Calculated properties

With r²SCAN+rVV10, we obtain for CoNi2Si6 (space group P-3m1) a V/N of 12.6 A^3/atom.
With PET-OMat-S (machine-learned potential), we obtain for Fe4CoPt2Ni (space group Cm) a V/N of 12.7 A^3/atom.
With rVV10, we obtain for ZrMo3Te8 (space group Pm) a V/N of 27.2 A^3/atom.
Calculations on ZrSSe (space group R3m) with GFN1-xTB (tight binding) (remark: doubtful: it relaxed to a cell whose proportions differ from the given one's by over 8%) yield a V/N of 22.3 A^3/atom.
Calculations on Ge7Si3 (space group R3m) (biaxial ε_∥ = -1.6%, (10-10) plane) with GGA-PBE yield a V/N of 22.2 A^3/atom.
Calculations on GeHf3O8 (space group Immm) with DFT-LDA yield a V/N of 11.4 A^3/atom.
With GGA-PBEsol, we obtain for LaCuOSe (space group P4/nmm) (-1.6% biaxial strain in the (001) plane) a V/N of 17.2 A^3/atom. In experiments on unstrained LaCuOSe (P4/nmm), the volume is 18.19 Å³/atom (diffraction).
With PET-OMAD-S (machine-learned potential), we obtain for GaBP2 (space group R3m) a V/N of 15.5 A^3/atom.
With PBE+U, we obtain for RbMn7O12 (space group Im-3) a V/N of 10.6 A^3/atom.
Calculations on WMoGe2Si2 (space group Cm) (biaxial ε_∥ = +1%, (001) plane) with GGA-PBEsol yield a V/N of 14.4 A^3/atom.
Calculations on Na2IrO3 (space group C2/m) (biaxial ε_∥ = -4.5%, (001) plane) with SevenNet-0 (machine-learned potential) yield a V/N of 11.2 A^3/atom.
Calculations on AuSbAsCl (space group P3m1) with PBE+D3(BJ) yield a V/N of 25.4 A^3/atom.
With WC, we obtain for L10 FePd (space group P4/mmm) a V/N of 13.3 A^3/atom.
With r²SCAN+D3(BJ), we obtain for WMo3S4Te4 (space group Pm) a V/N of 21.7 A^3/atom.
With DFT-LDA, we obtain for In2PSb (space group R3m) a V/N of 29.4 A^3/atom.
With PET-OMat-S (machine-learned potential), we obtain for Ga6AlSb7 (space group R3m) (+0.8% uniaxial strain along [0001]) a V/N of 30.2 A^3/atom.
Calculations on Li2TaNbO6 (space group R-3) (at 6 gigapascals) with GGA-PBE yield a V/N of 10.4 A^3/atom.
Calculations on CdSnGe2O7 (space group C2) with GGA-PBEsol yield a V/N of 13.0 A^3/atom.
With r²SCAN+D3(BJ), we obtain for cubic La2O3 a V/N of 18.3 A^3/atom. Experimentally, La2O3 (Ia-3) has a volume of 18.62 Å³/atom (diffraction).
Calculations on BaCaTi2O6 (space group P4/mmm) with MACE-MPA-0+D3(BJ) (machine-learned potential) yield a V/N of 12.2 A^3/atom.
Calculations on HgCdSe2 (space group P3m1) with PBE+D3 yield a V/N of 28.5 A^3/atom.
With GGA-PBE, we obtain for Ti2RuFeO6 (space group R3) a V/N of 10.5 A^3/atom.
Calculations on Sn2GeSi2 (space group Imm2) with DFT-LDA yield a V/N of 25.6 A^3/atom.
Calculations on In3P2Sb (space group P3m1) (biaxial ε_∥ = +2%, (0001) plane) with r2SCAN meta-GGA yield a V/N of 29.6 A^3/atom.
With GGA-PBE, we obtain for Co2ZrSi2 (space group I4/mmm) a V/N of 13.6 A^3/atom.
Calculations on Cd4S2TeSe (space group Amm2) with SevenNet-0 (machine-learned potential) yield a V/N of 29.5 A^3/atom.
Calculations on CuAu-ordered CuInSe2 with r2SCAN meta-GGA yield a V/N of 24.6 A^3/atom. Measurements on CuInSe2 (I-42d) find a volume of 24.29 Å³/atom (diffraction).
Calculations on HfZrNbN3 (space group Imm2) with PET-MAD-S 1.6 (machine-learned potential) yield a V/N of 11.6 A^3/atom.
With DFT-LDA, we obtain for Sb2RuCoO6 (space group P4mm) (at 4 gigapascals) a V/N of 11.1 A^3/atom.
With GGA-PBEsol, we obtain for Cu (space group Fm-3m) (at 2.5 GPa) a V/N of 11.2 A^3/atom. As measured, Cu (Fm-3m) at ambient pressure has a volume of 11.79 Å³/atom (293 K, diffraction).
Calculations on LuYZrTa (space group Pmm2) (at 4 gigapascals) with r2SCAN meta-GGA yield a V/N of 23.5 A^3/atom.
With MACE-MPA-0 (machine-learned potential), we obtain for BiPb2NbO6 (space group Pmm2) a V/N of 18.0 A^3/atom.